Simulation summary

Compound, Space group, Case, Method, Remark, Result, lab value
rhombohedral Rh3Li2NaO6, R-3, -, PBEsol, without LO-TO splitting, highest-frequency Γ mode without LO–TO splitting 553 cm^-1, -
LaYAl2O6, Imm2, -, PBEsol, -, electron band mass 0.78 m0, -
rhombohedral Al4GaPAs4, R3m, [1-100]–[11-20] shear strain: +3.38%, PET-OMAD-S (machine-learned potential), -, strain energy 3.264 meV atom⁻¹; τ_shear 1.386 GPa, -
Cs3NbO4, Imm2, "+1.5% biaxial strain in the (001) plane, other dimensions held", r2SCAN, -, strain energy 1.355 meV atom⁻¹; mean biaxial stress (tension positive) 0.708 GPa, -
orthorhombic MoWC, Pca21, under uniaxial strain of -1.6% in the [001] direction, r2SCAN, -, mean atomic volume 12.4 Å³ per atom, -
Ni3Au8, C2/m, -, PBEsol, "doubtful: the average over energy may be far from the value at the Fermi level itself, and can even change the other way", average DOS within approximately ±0.4 eV of the Fermi level 0.904 states/eV per atom, -
triclinic VI5, P-1, pressurized to 6 GPa, r²SCAN+D3(BJ), -, net magnetic moment μ 0.09 μB/atom, -
monoclinic Ag2Mn, C2/m, (010) in-plane biaxial strain of +0.5%, PBEsol, -, net magnetic moment μ 0.00 μB/atom, -
orthorhombic GaCu2Ni3, Cmmm, -, MS2, -, average DOS within approximately ±0.2 eV of the Fermi level 0.571 states/eV per atom, -
orthorhombic TiAs4, Cmmm, -, r2SCAN, -, average DOS within approximately ±0.4 eV of the Fermi level 0.421 states/eV per atom, -
Ag4SnSiS2Te4, Cm, +2.4% uniaxial strain along [010], HSE06, -, longest Si–X distance (X = first-shell neighbor) 2.486 angstrom; average lateral strain -0.846 %, -
A15 SnNb3, Pm-3n, (110) in-plane biaxial strain of -2%, optB86b-vdW, -, calculated E_gap 0.00 eV, "unstrained SnNb3 (A15, Pm-3n): band gap 0 eV (a metal, no gap)"
monoclinic VTiZrSe6, Cm, -, MS-B86bl, -, average DOS within approximately ±0.2 eV of the Fermi level 0.373 states/eV per atom; spin polarization ratio near the Fermi energy 63.13 %; largest on-site spin moment 1.423 Bohr magnetons, -
CO2, Pnma, at 1 GPa, HSE06+D3, -, minimum optical phonon frequency ω_min at the Γ point (imaginary modes negative) 55.23 cm^-1, -
tetragonal MnLi2SiSe4, I-42m, (001) in-plane biaxial strain of +2.25%, PBEsol+DMFT, -, largest paramagnetic-state d-shell local moment at long times 4.843 Bohr magnetons; maximum equal-time d-shell moment 4.859 Bohr magnetons, -
MgPb3Se2Te2, R3m, -2% biaxial strain in the (10-10) plane, HSE06, -, calculated smallest direct gap 0.994 eV; strain energy 5.809 meV atom⁻¹; mean biaxial stress (tension positive) -1.589 GPa, -
monoclinic BiLaO2Te, P21/m, -, LDA (VWN), -, calculated smallest direct gap 1.761 eV, -
CaBiSe2Br, C2/m, -1.5% biaxial strain in the (001) plane, MACE-MPA-0+D3(BJ) (machine-learned potential), -, strain energy 2.880 meV atom⁻¹; mean biaxial stress (tension positive) -1.076 GPa, -
monoclinic C4H4Cl2HgN2O, P21/c, pressurized to 3 GPa, HSE06+D3, -, calculated smallest direct gap 4.228 eV; hole conductivity effective mass (directional harmonic mean) 6.181 m0, -
orthorhombic ordered Ga0.25Al0.75N, Imm2, -, HSE06, -, calculated E_gap 4.00 eV, "Ga0.25Al0.75N (alloy, P63mc): band gap 5.2 eV (film, doped, 295 K, photoluminescence)"
cubic In3Ca, Pm-3m, at the lattice parameters of CaPb3, r2SCAN, doubtful, average DOS within approximately ±0.2 eV of the Fermi level 0.541 states/eV per atom; mean carrier speed at the Fermi energy 8.313 10⁵ m/s, -
trigonal HgAg3KC6N6, P312, -, SevenNet-0 (machine-learned potential), -, minimum optical phonon frequency ω_min at the Γ point (imaginary modes negative) 26.72 cm^-1, -
triclinic CuNaI6, P-1, at the lattice parameters of NaAuI6, HSE06, -, calculated E_gap 0.88 eV, -
orthorhombic WLuO4, Cmmm, -, PET-OMAD-S (machine-learned potential), doubtful: it relaxed to a cell whose proportions differ from the given one's by over 8%, minimum optical phonon frequency ω_min at the Γ point (imaginary modes negative) 71.63 cm^-1, -
tetragonal Cu3Ti2, I4/mmm, [001]–[100] shear strain: +2.25%, HISS, -, calculated E_gap 0.00 eV, -
pseudowollastonite-type SrSiO3, -, under uniaxial strain of +1.2% in the [010] direction, r2SCAN, -, electron band mass 0.47 m0, -
Al4SiC4, P63mc, at 3 GPa, r²SCAN-L, -, mean atomic volume 11.0 Å³ per atom, "Al4SiC4 (P63mc) at ambient pressure: volume 11.20 Å³/atom (298 K, diffraction)"
rhombohedral PbTiSr2O6, R3, at the lattice parameters of Sr2ZrPbO6, GW (G0W0@r²SCAN), -, calculated smallest direct gap 2.639 eV, -
hexagonal BaKAs, P-62m, -, PBEsol, -, unit-cell parameter a 8.466 angstrom; unit-cell edge length c 4.907 angstrom; crystal density 4.111 g/cm³; nearest-neighbor distance averaged over all atoms 3.306 angstrom, -
rhombohedral Ca4As2HBr, R3m, "R3m site ordering, fraction of unlike pairs = 30%", PBEsol, -, average DOS within approximately ±0.4 eV of the Fermi level 0.385 states/eV per atom, -
cubic perovskite NbNaO3, -, pressurized to 8 GPa, r2SCAN, -, minimum optical phonon frequency ω_min at the Γ point (imaginary modes negative) -160.8 cm^-1, -
α-PbO2-type GeO2, Pbcn, -, PBEsol+D3(BJ), -, mean atomic volume 9.2 Å³ per atom, GeO2 (P42/mnm): volume 9.20 Å³/atom (diffraction)